{"compound": "Sr2TiAlO6", "space_group": "Fm-3m", "method": "r2SCAN", "a [Å]": 7.703, "mass per unit volume [g/cm³]": 5.030, "average nearest-neighbour interatomic distance [Å]": 2.070}
{"compound": "AgCuAl", "space_group": "Cc", "method": "PBEsol", "a [Å]": 8.041, "lattice constant b [Å]": 4.773, "lattice parameter c [Å]": 5.337, "mass per unit volume [g/cm³]": 7.728, "average nearest-neighbour interatomic distance [Å]": 2.621, "angle between the a and c axes of the conventional cell [degrees]": 123.6}
{"compound": "Mo2CrS2Se4", "space_group": "P3m1", "method": "r2SCAN+rVV10", "remark": "not the ground state; doubtful", "a [Å]": 3.224, "lattice parameter c [Å]": 19.71, "mass per unit volume [g/cm³]": 5.838, "average nearest-neighbour interatomic distance [Å]": 2.453}
{"compound": "Cs2PuCl6", "space_group": "P-3m1", "expt.": "a = 7.44, c = 6.04 Å (J1_13 type)", "method": "PBEsol", "a [Å]": 7.371, "lattice parameter c [Å]": 6.029, "mass per unit volume [g/cm³]": 4.230, "average nearest-neighbour interatomic distance [Å]": 2.816, "nearest-neighbor distance averaged over Cl atoms [Å]": 2.570}
{"compound": "Ti2Pd2GeSi", "space_group": "R3m", "system": "+1.2% biaxial strain in the (0001) plane", "method": "r2SCAN", "a [Å]": 4.207, "lattice parameter c [Å]": 40.41, "mass per unit volume [g/cm³]": 6.585, "average nearest-neighbour interatomic distance [Å]": 2.533, "shortest Pd–X distance (X in the first shell) [Å]": 2.504, "first-shell Pd bond distance (max.) [Å]": 2.580}
{"compound": "InAl4P3As2", "space_group": "Imm2, orthorhombic", "method": "HSE06", "a [Å]": 3.987, "lattice constant b [Å]": 19.93, "lattice parameter c [Å]": 5.642, "mass per unit volume [g/cm³]": 3.449, "average nearest-neighbour interatomic distance [Å]": 2.400, "shortest Al–X distance (X in the first shell) [Å]": 2.364}
{"compound": "211 MAX phase Ta2AlC", "expt.": "a = 3.07, c = 13.8 Å (MAX phase), density = 11.82 g/cm³", "method": "r2SCAN", "a [Å]": 3.075, "lattice parameter c [Å]": 13.93, "mass per unit volume [g/cm³]": 11.67, "average nearest-neighbour interatomic distance [Å]": 2.344, "shortest C–X distance (X in the first shell) [Å]": 2.177, "first-shell C bond distance (max.) [Å]": 2.177}
{"compound": "PtSeSO8", "space_group": "Cm, monoclinic", "method": "r2SCAN+D3(BJ)", "a [Å]": 9.776, "lattice parameter c [Å]": 4.653, "mass per unit volume [g/cm³]": 4.816, "average nearest-neighbour interatomic distance [Å]": 1.607, "angle between the a and c axes of the conventional cell [degrees]": 101.0, "shortest O–X distance (X in the first shell) [Å]": 1.417}
{"compound": "AlGa3GeO8", "space_group": "Cm, monoclinic", "method": "r2SCAN", "a [Å]": 12.06, "lattice constant b [Å]": 2.973, "lattice parameter c [Å]": 9.345, "mass per unit volume [g/cm³]": 5.288, "average nearest-neighbour interatomic distance [Å]": 1.845, "angle between the a and c axes of the conventional cell [degrees]": 125.1}
{"compound": "HfSiC2", "space_group": "Pmc21, orthorhombic", "system": "under biaxial strain of -1.2% in the (001) plane", "method": "HSE06", "a [Å]": 3.299, "lattice constant b [Å]": 6.088, "lattice parameter c [Å]": 4.961, "mass per unit volume [g/cm³]": 7.686, "average nearest-neighbour interatomic distance [Å]": 1.933, "shortest C–X distance (X in the first shell) [Å]": 1.843}
{"compound": "VRhZn", "space_group": "P4/nmm, tetragonal", "method": "r2SCAN", "a [Å]": 2.973, "lattice parameter c [Å]": 9.086, "mass per unit volume [g/cm³]": 9.064, "average nearest-neighbour interatomic distance [Å]": 2.563, "shortest Zn–X distance (X in the first shell) [Å]": 2.595, "first-shell Zn bond distance (max.) [Å]": 3.104}
{"compound": "ScVB4", "space_group": "P6/mmm", "method": "r2SCAN", "a [Å]": 3.033, "lattice parameter c [Å]": 6.629, "mass per unit volume [g/cm³]": 4.375, "average nearest-neighbour interatomic distance [Å]": 1.972}
{"compound": "ScAl3N4", "space_group": "Amm2, orthorhombic", "system": "under uniaxial strain of -1.6% in the [010] direction", "method": "r2SCAN", "a [Å]": 3.169, "lattice constant b [Å]": 6.287, "lattice parameter c [Å]": 9.112, "mass per unit volume [g/cm³]": 3.329, "average nearest-neighbour interatomic distance [Å]": 1.910, "shortest Sc–X distance (X in the first shell) [Å]": 2.022}
{"compound": "SrCaAu2Zn", "space_group": "Imm2", "system": "-1% uniaxial strain along [001]", "method": "r2SCAN", "a [Å]": 4.254, "lattice constant b [Å]": 6.396, "lattice parameter c [Å]": 8.965, "mass per unit volume [g/cm³]": 7.992, "average nearest-neighbour interatomic distance [Å]": 2.887, "shortest Sr–X distance (X in the first shell) [Å]": 3.142}
{"compound": "TaV2MoO6", "space_group": "R3, rhombohedral", "system": "at 5 gigapascals", "method": "r2SCAN", "remark": "doubtful", "a [Å]": 5.042, "lattice parameter c [Å]": 14.63, "mass per unit volume [g/cm³]": 7.343, "average nearest-neighbour interatomic distance [Å]": 2.013, "shortest O–X distance (X in the first shell) [Å]": 1.954, "first-shell O bond distance (max.) [Å]": 2.142}
{"compound": "HgCN2", "space_group": "P21/c, monoclinic", "system": "under biaxial strain of -3% in the (010) plane", "expt.": "HgCN2 (P21/c): a = 5.552 Å (diffraction by Liu et al., on the paper's own axes)", "method": "r2SCAN+rVV10", "a [Å]": 5.322, "lattice constant b [Å]": 7.167, "lattice parameter c [Å]": 6.522, "mass per unit volume [g/cm³]": 6.900, "average nearest-neighbour interatomic distance [Å]": 1.438, "shortest C–X distance (X in the first shell) [Å]": 1.189}
{"compound": "AgIr7", "space_group": "P4/mmm, tetragonal", "system": "under biaxial strain of -1.5% in the (110) plane", "method": "r2SCAN", "a [Å]": 2.721, "lattice parameter c [Å]": 15.47, "mass per unit volume [g/cm³]": 21.08, "average nearest-neighbour interatomic distance [Å]": 2.661, "shortest Ir–X distance (X in the first shell) [Å]": 2.627, "first-shell Ir bond distance (max.) [Å]": 2.867}
{"compound": "CrMn2Ni", "space_group": "P4/mmm, tetragonal", "method": "r2SCAN", "remark": "doubtful", "a [Å]": 3.000, "lattice parameter c [Å]": 5.815, "mass per unit volume [g/cm³]": 7.000, "average nearest-neighbour interatomic distance [Å]": 2.557, "shortest Ni–X distance (X in the first shell) [Å]": 2.542, "first-shell Ni bond distance (max.) [Å]": 3.000}
{"compound": "TaRuCo", "space_group": "P63/mmc, hexagonal", "system": "under uniaxial strain of -3% in the [0001] direction", "method": "r2SCAN", "a [Å]": 4.256, "lattice parameter c [Å]": 5.125, "mass per unit volume [g/cm³]": 14.08, "average nearest-neighbour interatomic distance [Å]": 2.492, "shortest Co–X distance (X in the first shell) [Å]": 2.457, "first-shell Co bond distance (max.) [Å]": 2.771}
{"compound": "Na3In3SeS5", "space_group": "P31m, trigonal", "system": "at 1.5 gigapascals", "method": "HSE06", "a [Å]": 6.573, "lattice parameter c [Å]": 6.756, "mass per unit volume [g/cm³]": 4.288, "average nearest-neighbour interatomic distance [Å]": 2.679, "shortest Na–X distance (X in the first shell) [Å]": 2.838, "first-shell Na bond distance (max.) [Å]": 2.925}
{"compound": "CsRbAl2S4", "space_group": "C2, monoclinic", "method": "r2SCAN", "a [Å]": 7.468, "lattice constant b [Å]": 12.11, "lattice parameter c [Å]": 5.766, "mass per unit volume [g/cm³]": 2.765, "average nearest-neighbour interatomic distance [Å]": 2.596, "angle between the a and c axes of the conventional cell [degrees]": 112.7}
{"compound": "LiRh2Si", "space_group": "Immm, orthorhombic", "method": "r2SCAN", "a [Å]": 4.061, "lattice constant b [Å]": 4.062, "lattice parameter c [Å]": 5.741, "mass per unit volume [g/cm³]": 8.445, "average nearest-neighbour interatomic distance [Å]": 2.486, "average distance from Si to its 8 nearest neighbors [Å]": 2.487}
{"compound": "Ba2BiSbO6", "space_group": "C2/m, monoclinic", "method": "r2SCAN", "a [Å]": 10.46, "lattice constant b [Å]": 6.041, "lattice parameter c [Å]": 6.094, "mass per unit volume [g/cm³]": 7.410, "average nearest-neighbour interatomic distance [Å]": 2.180, "angle between the a and c axes of the conventional cell [degrees]": 125.3}
{"compound": "ScHf3Zr2", "space_group": "P-62m, hexagonal", "method": "r2SCAN", "a [Å]": 5.592, "lattice parameter c [Å]": 5.078, "mass per unit volume [g/cm³]": 9.211, "average nearest-neighbour interatomic distance [Å]": 3.147}
{"compound": "Ti2Sn", "space_group": "P63/mmc, hexagonal", "system": "at 12 gigapascals", "expt.": "Ti2Sn (Ni2In type, P63/mmc) at ambient pressure: a = 4.653, c = 5.7 Å", "method": "r2SCAN", "a [Å]": 4.605, "lattice parameter c [Å]": 5.460, "mass per unit volume [g/cm³]": 7.101, "average nearest-neighbour interatomic distance [Å]": 2.683, "shortest Sn–X distance (X in the first shell) [Å]": 2.659, "first-shell Sn bond distance (max.) [Å]": 2.989}
{"compound": "CsLaTe2", "space_group": "R3m, rhombohedral", "method": "r2SCAN", "a [Å]": 4.747, "lattice parameter c [Å]": 27.11, "mass per unit volume [g/cm³]": 4.962, "average nearest-neighbour interatomic distance [Å]": 3.408, "average distance from Te to its 3 nearest neighbors [Å]": 3.264}
{"compound": "monoclinic HfO2", "space_group": "P21/c, monoclinic", "system": "at 4 gigapascals", "expt.": "HfO2 (P21/c): a = 5.117, b = 5.175, c = 5.291 Å (on the paper's own axes); HfO2 (monoclinic, baddeleyite type, P21/c) at ambient pressure: density = 10.108 g/cm³ (298 K, X-ray density)", "method": "r2SCAN", "a [Å]": 5.047, "lattice constant b [Å]": 5.157, "lattice parameter c [Å]": 5.202, "mass per unit volume [g/cm³]": 10.46, "average nearest-neighbour interatomic distance [Å]": 2.058, "shortest Hf–X distance (X in the first shell) [Å]": 2.029}
{"compound": "SiGe", "space_group": "R-3m, rhombohedral", "method": "r2SCAN", "a [Å]": 3.924, "lattice parameter c [Å]": 19.22, "mass per unit volume [g/cm³]": 3.915, "average nearest-neighbour interatomic distance [Å]": 2.393, "shortest Ge–X distance (X in the first shell) [Å]": 2.401, "first-shell Ge bond distance (max.) [Å]": 2.423}
{"compound": "Pb4STe3", "space_group": "C2/m, monoclinic", "system": "under uniaxial strain of -0.75% in the [010] direction", "method": "r2SCAN", "a [Å]": 15.05, "lattice constant b [Å]": 4.488, "lattice parameter c [Å]": 7.828, "mass per unit volume [g/cm³]": 7.936, "average nearest-neighbour interatomic distance [Å]": 3.122, "shortest Pb–X distance (X in the first shell) [Å]": 3.047}
{"compound": "MgRh3B", "space_group": "P63/mmc, hexagonal", "method": "r2SCAN", "a [Å]": 5.621, "lattice parameter c [Å]": 4.834, "mass per unit volume [g/cm³]": 8.632, "average nearest-neighbour interatomic distance [Å]": 2.217}
{"compound": "Re3C", "space_group": "P-6m2, hexagonal", "method": "r2SCAN", "a [Å]": 2.829, "lattice parameter c [Å]": 7.122, "mass per unit volume [g/cm³]": 19.20, "average nearest-neighbour interatomic distance [Å]": 2.288, "average distance from C to its 6 nearest neighbors [Å]": 2.146}
{"compound": "LiSnAs", "space_group": "R-3m, rhombohedral", "method": "r2SCAN", "a [Å]": 4.215, "lattice parameter c [Å]": 26.06, "mass per unit volume [g/cm³]": 4.984, "average nearest-neighbour interatomic distance [Å]": 2.684, "shortest Li–X distance (X in the first shell) [Å]": 2.623, "first-shell Li bond distance (max.) [Å]": 2.961}